Computed values

compound  symmetry  theory  result  measured
rubidium manganese iron hydride (Rb2MnFeH6)  P-3m1, trigonal  r²SCAN  magnetic moment per atom 0.5 μB per atom  -
lithium cadmium tungsten fluoride (LiCdWF8)  I-4, tetragonal  r2SCAN+U  Weiss constant θ -1.4 K  -
manganese titanium telluride (MnTi2Te6)  P-3m1, trigonal  r2SCAN+rVV10  ΔH_f -0.7 eV/atom  -
ordered Ba0.75Sr0.25Br2  I4/mmm, tetragonal  r2SCAN+rVV10  ab-plane effective electron mass 0.68 m_0; electron effective mass along c 0.77 m_0  -
Ca4Sb2N  I4/mmm, tetragonal  r2SCAN+rVV10  shortest Ca–N bond length 2.38 angstrom; shortest Ca–Sb bond length 3.20 angstrom  -
scandium tungsten carbide (Sc2W2C3)  C2/m, monoclinic  r²SCAN  scandium 3d density of states at the Fermi energy per eV per scandium atom 0.28; tungsten 5d density of states at the Fermi energy per eV per tungsten atom 0.47; carbon 2p density of states at the Fermi energy per eV per carbon atom 0.12  -
intermetallic Sc12MgCo5  Immm, orthorhombic  r²SCAN  nearest-neighbour spacing d(Co–Co) 2.17 angstrom; shortest Sc–Co bond length 2.51 angstrom; shortest Sc–Mg bond length 3.15 angstrom  -
intermetallic La3Pd12Ga  P4/mmm, tetragonal  r²SCAN  unscreened Drude plasma energy 3.19 eV; minimum Drude plasma frequency over polarization directions 2.50 eV; lowest bulk plasmon energy 10.05 eV; solar absorptance α_s (opaque) 51 %; T_lum (film thickness 10 nm) 20 %; hyperbolic window width 0.00 eV  -
barium erbium telluride (BaEr2Te4)  Pnma, orthorhombic  r2SCAN+rVV10  average Bader volume of Ba 28.3 Å³; average Bader volume of Er 17.0 Å³; average Bader volume of Te 44.9 Å³  -
KBr2Cl  Cm, monoclinic  r2SCAN+rVV10  m_e* (DOS) 3.3 m_0; effective density of states in the conduction band at 300 K 1.5e+20 per cm³; energy distance from the lowest conduction band to the next 3.48 eV; hole mass 2.5 m_0; m*_DOS,h 3.0 m_0; valence-band effective DOS at 300 K 1.3e+20 per cm³  -
GeO2  C2/c  HSE06  calculated band gap E_g 5.2 eV  GeO2 (amorphous): optical gap 5.6 eV (absorption edge, fused glass)
C7H4N2O2  P212121, orthorhombic  HSE06  calculated band gap E_g 3.7 eV  -
TaPt3Cu  C2/c  r²SCAN  electronic density of states at the Fermi level N(E_F) 0.45 per eV per atom  -
cesium titanium fluoride (Cs3TiF7)  P4/mbm, tetragonal  r²SCAN  shear elastic modulus 10.7 GPa; elastic modulus (E) 28.3 GPa; Poisson's ratio (μ) 0.32; mass per unit volume 4.31 g/cc; K 25.2 GPa; universal elastic anisotropy index 2.1  -
BaCuAsS4  I-4, tetragonal  r2SCAN+rVV10  energy separation ΔE to the next valence band 0.49 eV  -
La2MoO6  P21/c  HSE06  calculated E_g^dir 3.89 eV; calculated E_g^SOC 3.73 eV  La2MoO6 (I-42m): band gap 3.65 eV (powder, absorption edge from reflection spectrum)